First-principles data

DFT (LDA) gives trigonal Te [P3121] a compression modulus of 41 GPa. In the lab, it shows a bulk modulus of 24 GPa.

GFN1-xTB (tight binding) predicts that C8PbSi7 [No. 156] (uniaxial strain ∥ [0001]: -0.75%) has a theoretical minimum direct energy gap of 2.436 eV.

r2SCAN+rVV10 predicts that AlB3N4 [No. 12] (under biaxial strain of +0.5% in the (001) plane) has a theoretical minimum direct energy gap of 3.062 eV.

DFT-PBE predicts that GeO6Si2 [No. 5] (uniaxial strain ∥ [100]: +3%) has a lowest Γ-point phonon frequency excluding acoustic modes (imaginary reported as negative) of 106.2 cm⁻¹.

DFT-PBEsol predicts that BrNi3PSb2 [No. 5] (uniaxial strain ∥ [100]: +0.75%) has a longest Br–X distance (X = first-shell neighbor) of 2.411 Å.

DFT-r2SCAN gives NiPd3PtSi5 [No. 99] a density of states within about 0.2 eV of the Fermi energy of 0.343 states/eV per atom.

MEAM (force field) predicts that MnFeNi6 [P4/mmm] has a Voigt–Reuss–Hill shear modulus of 82.12 GPa, a polycrystalline Young's modulus (Hill) of 213.9 GPa, an elastic constant C11 of 259.6 GPa, an elastic constant C12 of 140.5 GPa, an elastic constant C13 of 140.6 GPa and an elastic constant C33 of 261.2 GPa.

SevenNet-0 (machine-learned potential) predicts that spinel CuIr2S4 has a heat of formation of -0.36 eV per atom.

DFT-PBE predicts that Ga8Ni7Sc6Tl8 [No. 225] has a heat of formation of -0.20 eV per atom.

optB88-vdW predicts that a sheet of TiSnS4 (remark: doubtful) has a work function of 6.56 eV.

DFT-PBE gives Al2O6ScY [No. 164] an a of 3.359 Å, a unit-cell edge length c of 11.56 Å, a D_calc of 4.170 g/cm^3, an average nearest-neighbour interatomic distance of 1.937 Å, a min. Al–1NN distance of 1.845 Å and a longest Al–X distance (X = first-shell neighbor) of 1.939 Å.

DFT-PBEsol gives PdPt3 [No. 65] (uniaxial strain ∥ [100]: -1%) a theoretical energy gap of 0.00 eV.

PBE+D3(BJ) gives β-gallium monoselenide [No. 194] (under biaxial strain of +0.8% in the (0001) plane) an elastic strain energy of 0.900 meV/atom and a direction-averaged in-plane stress σip (positive for tension) of 0.848 GPa.

RPBE gives BiO6Pb2Ta [No. 148] a theoretical energy gap of 2.05 eV.

DFT-PBE predicts that Bi2S3Sb [No. 164] (remark: doubtful) has a D(EF) of 0.524 states/eV per atom.

MACE-MPA-0 (machine-learned potential) predicts that Co5Ni2Pt3 [No. 10] has a lowest Γ-point phonon frequency excluding acoustic modes (imaginary reported as negative) of 76.03 cm⁻¹.

DFT (LDA) predicts that MgCl2 (anhydrous magnesium chloride) [No. 72] has a theoretical minimum direct energy gap of 4.520 eV. Experimentally, MgCl2 (R-3m) has a band gap of 7.5 eV (estimated from Cl K X-ray emission and absorption spectra).

GFN1-xTB (tight binding) gives AlGaInP3 [No. 156] (under biaxial strain of +1% in the (10-10) plane) an elastic strain energy of 1.859 meV/atom and a direction-averaged in-plane stress σip (positive for tension) of 1.282 GPa.

rSCAN predicts that MoS2Se6Sn3 [No. 156] has a density of states within about 0.4 eV of the Fermi energy of 0.330 states/eV per atom.

DFT-r2SCAN predicts that CaPb2 [No. 194] (under biaxial strain of -1% in the (0001) plane) has a density of states within about 0.2 eV of the Fermi energy of 0.394 states/eV per atom, an elastic strain energy of 2.201 meV/atom and a direction-averaged in-plane stress σip (positive for tension) of -1.116 GPa.

DFT-PBEsol gives a sheet of B3P2N an a of 5.154 Å, an average nearest-neighbour interatomic distance of 1.592 Å and a thickness d from the bottommost to the topmost atom of 0.000 Å.

DFT-PBE gives HgZnSeTe [R3m] (+2% uniaxial strain along [11-20]) an elastic strain energy of 1.699 meV/atom and a σ_uniaxial (tensile > 0) of 0.920 GPa.

DFT-PBEsol predicts that InO4ScZn [No. 160] (uniaxial strain ∥ [11-20]: -0.8%) has an average volume per atom of 12.5 Å3/atom.

DFT-PBEsol gives As2EuIn2 [No. 194] a net magnetic moment μ of 1.40 μB/atom. When it is measured, the saturation moment per atom is 1.38 μB (single crystal, in a saturating field, 2 K, magnetization isotherm).

PET-OMat-S+D3(BJ) (machine-learned potential) gives Ga4S3Se [No. 156] (under biaxial strain of +1.5% in the (0001) plane, other dimensions fixed) a lowest Γ-point phonon frequency excluding acoustic modes (imaginary reported as negative) of 20.31 cm⁻¹.

MACE-MPA-0 (machine-learned potential) gives IrNi3 [No. 25] a lowest Γ-point phonon frequency excluding acoustic modes (imaginary reported as negative) of 112.9 cm⁻¹.

DFT-r2SCAN predicts that cubic strontium titanium trioxide (under biaxial strain of +0.75% in the (111) plane) has a theoretical energy gap of 2.25 eV. When unstrained SrTiO3 (Pm-3m) is measured, the band gap is 3.2 eV (bulk).

rev-vdW-DF2 predicts that alpha-mercury(I) molybdate [No. 15] (uniaxial strain ∥ [001]: +1.6%) has an orientationally averaged effective hole mass (harmonic average) of 0.559 m_e, an elastic strain energy of 0.704 meV/atom and a σ_uniaxial (tensile > 0) of 0.964 GPa.

PET-OMat-S (machine-learned potential) gives Bi3GaSc2 [No. 187] a Voigt–Reuss–Hill shear modulus of 8.90 GPa, a polycrystalline Young's modulus (Hill) of 25.03 GPa, an elastic constant C11 of 50.93 GPa, an elastic constant C12 of 49.22 GPa, an elastic constant C13 of 28.68 GPa and an elastic constant C33 of 89.86 GPa.

PET-OMat-S (machine-learned potential) predicts that isoferroplatinum (FePt3) (remark: not the ground state) has a Voigt–Reuss–Hill shear modulus of 80.54 GPa, a polycrystalline Young's modulus (Hill) of 213.6 GPa, an elastic constant C11 of 275.8 GPa, an elastic constant C12 of 169.1 GPa and an elastic constant C44 of 106.1 GPa.

DFT-r2SCAN gives C2TaTi [No. 123] (uniaxial strain ∥ [100]: +1%) a density of states within about 0.2 eV of the Fermi energy of 0.284 states/eV per atom, a mean Fermi velocity ⟨vF⟩ of 7.238 10⁵ m/s, an elastic strain energy of 1.790 meV/atom and a σ_uniaxial (tensile > 0) of 5.210 GPa.

DFT-r2SCAN predicts that InN4Sc3 [No. 221] (5 GPa) has a lowest Γ-point phonon frequency excluding acoustic modes (imaginary reported as negative) of 169.1 cm⁻¹.